Simulation summary

With LDA, we obtain for LiAgPb2Cl6 (space group R3) (remark: doubtful) an average electron effective mass of 1.21 m₀.
Calculations on orthorhombic CO₂ (carbon dioxide) (space group Pbcn, no. 60) with vdW-DF2 yield a calculated energy gap of 6.4 eV.
With rVV10, we obtain for trigonal Sn₄VTe₁₀ (space group P3̄m1, no. 164) a cell volume per atom of 32 Å³ per atom.
With SevenNet-l3i5 (machine-learned potential), we obtain for cubic Ni₁₅Mn (space group Pm3̄m, no. 221) a lowest zone-center optical phonon frequency (negative if imaginary) of -85.08 1/cm.
Calculations on Co2CrGaO6 (space group R3) with HSE06 yield a calculated energy gap of 2.8 eV.
With HSE06, we obtain for Ba2Li6In (space group P-3m1) (+3% uniaxial strain along [0001]) a cell volume per atom of 30 Å³ per atom.
Calculations on RePtSe2Te2 (space group P-3m1) with rVV10 yield a stiffness matrix element C13 of 33.77 GPa, a stiffness matrix element C33 of 45.80 GPa, a stiffness matrix element C44 of 24.62 GPa, a highest spin magnetic moment among all atomic sites of 0.947 μB and a νH of 0.283.
Calculations on rhombohedral Sc₂TeS (space group R3̄m, no. 166) with HSE06 yield a mean density of states in a window of roughly ±0.2 eV centred on EF of 0.301 states/eV per atom and an average Fermi velocity of 3.376 10⁵ m/s.
With r2SCAN, we obtain for orthorhombic W₆VTa (space group Cmmm, no. 65) an isotropic shear modulus μ (Hill approximation) of 123.1 GPa, an isotropic Young's modulus in the Voigt–Reuss–Hill (VRH) scheme of 323.4 GPa, a νH of 0.314, a longitudinal sound velocity vl (polycrystalline) of 5.081 km/s, a shear sound speed (polycrystalline) of 2.647 km/s and a θD from elastic constants of 351.6 K.
Calculations on orthorhombic BiTaLi₆O₈ (space group Fmm2, no. 42) with evGW0@r²SCAN yield a calculated energy gap of 4.9 eV.
With r2SCAN, we obtain for orthorhombic FeCe₂Ge₄ (space group Amm2, no. 38) a mean density of states in a window of roughly ±0.2 eV centred on EF of 1.044 states/eV per atom, a spin polarization P close to the Fermi level of 22.62 % and a highest spin magnetic moment among all atomic sites of 1.804 μB.
Calculations on orthorhombic GeH₃Cl (chlorogermane) (space group Cmc2₁, no. 36) (pressurized to 1 GPa) with HSE06+D3 yield a longest Ge bond length in the first coordination shell of 1.512 Å and a (V − V0)/V0 of -11.18 %.
With PET-OMat-S (machine-learned potential), we obtain for tetragonal Co₃WSi₅ (space group I4̄m2, no. 119) (remark: without LO-TO splitting) an ω_max(Γ) of 392 1/cm.
Calculations on NaSeO4 (space group P-1) with optB88-vdW (remark: doubtful: it relaxed to a cell whose proportions differ from the given one's by over 8%) yield a cell volume per atom of 14 Å³ per atom.
Calculations on triclinic C₇H₆FN₃O₄S₂ (space group P1, no. 1) (biaxial ε∥ = +1.2%, (001) plane) with PET-OMAD-S+D3(BJ) (machine-learned potential) yield an energy difference ΔE with respect to the unstrained lattice of 0.273 meV per atom and a mean in-plane normal stress in the tension-positive convention of 0.303 GPa.
Calculations on FePdPt2Ni4 (space group P-4m2) (at 6 GPa) with PBEsol yield a total magnetic moment per atom of 0.8 μB/atom.
With HISS, we obtain for C2H6S2 (space group P212121) (+3% shear strain between [100] and [010]) an average electron effective mass of 1.41 m₀.
With MACE-MPA-0 (machine-learned potential), we obtain for Co2CuPtNi2Si6 (space group Pm) a cell volume per atom of 14 Å³ per atom.
Calculations on trigonal PbSrH₂O₂ClBr (space group P3m1, no. 156) with HSE06 yield a calculated energy gap of 4.1 eV.
Calculations on Rh2NiCuAl4 (space group Amm2) with PET-OMat-S (machine-learned potential) yield an E_form of -0.7 eV/atom.
With PBEsol, we obtain for LiBa2AgP2 (space group P-6m2) (remark: doubtful) an average high-frequency dielectric constant of 11.08 and a long-wavelength index of refraction (isotropic average) of 3.329.
With B3LYP, we obtain for KRbNaHoF6 (space group P4/nmm) a total magnetic moment per atom of 0.4 μB/atom.
Calculations on triclinic C₁₂H₁₄MnN₄O₁₄ (space group P1̄, no. 2) (pressurized to 1.5 GPa) with r²SCAN+rVV10 yield a cell volume per atom of 9 Å³ per atom. When C12H14MnN4O14 (P-1) at ambient pressure is measured, the volume is 9.99 Å³/atom (297 K, diffraction).
Calculations on Mg2Cd3S5 (space group I-4m2) (on the lattice of Mg2Cd3Se5) with r2SCAN yield an isotropic shear modulus μ (Hill approximation) of 20.28 GPa, an isotropic Young's modulus in the Voigt–Reuss–Hill (VRH) scheme of 50.19 GPa, a stiffness matrix element C11 of 63.58 GPa, a stiffness matrix element C12 of 9.34 GPa and a stiffness matrix element C13 of 23.11 GPa.
Calculations on monoclinic SnY₂Te₄ (space group Cm, no. 8) (pressurized to 1.5 GPa) with HSE06 yield an average electron effective mass of 0.34 m₀.
Calculations on orthorhombic ZrAl₄GeS₁₀ (space group Amm2, no. 38) with AM05 (remark: doubtful) yield an average electron effective mass of 0.83 m₀.
With PBEsol, we obtain for trigonal Cu₇Co₂ (space group P3̄1m, no. 162) a stiffness matrix element C13 of 106.2 GPa, a stiffness matrix element C33 of 316.7 GPa, a stiffness matrix element C44 of 57.38 GPa, a highest spin magnetic moment among all atomic sites of 1.517 μB, a νH of 0.329 and a longitudinal sound velocity vl (polycrystalline) of 5.435 km/s.
Calculations on rhombohedral CdPb₆STe₆ (space group R3m, no. 160) (biaxial ε∥ = +1%, (0001) plane) with r2SCAN yield a cell volume per atom of 33 Å³ per atom.
Calculations on rhombohedral ScSCl (space group R3m, no. 160) with rev-vdW-DF2 yield a cell volume per atom of 28 Å³ per atom.
With r2SCAN, we obtain for monoclinic Yb₃NaK₂S₆ (space group C2/m, no. 12) (remark: doubtful: a missing or small moment may come from starting with too little spin, or none) a mean density of states in a window of roughly ±0.4 eV centred on EF of 2.662 states/eV per atom.
With PET-OMat-S (machine-learned potential), we obtain for YNiIn (space group Pnma) an E_form of -0.5 eV/atom.
Calculations on MgZnC (space group F-43m) with r2SCAN yield a cell volume per atom of 12 Å³ per atom.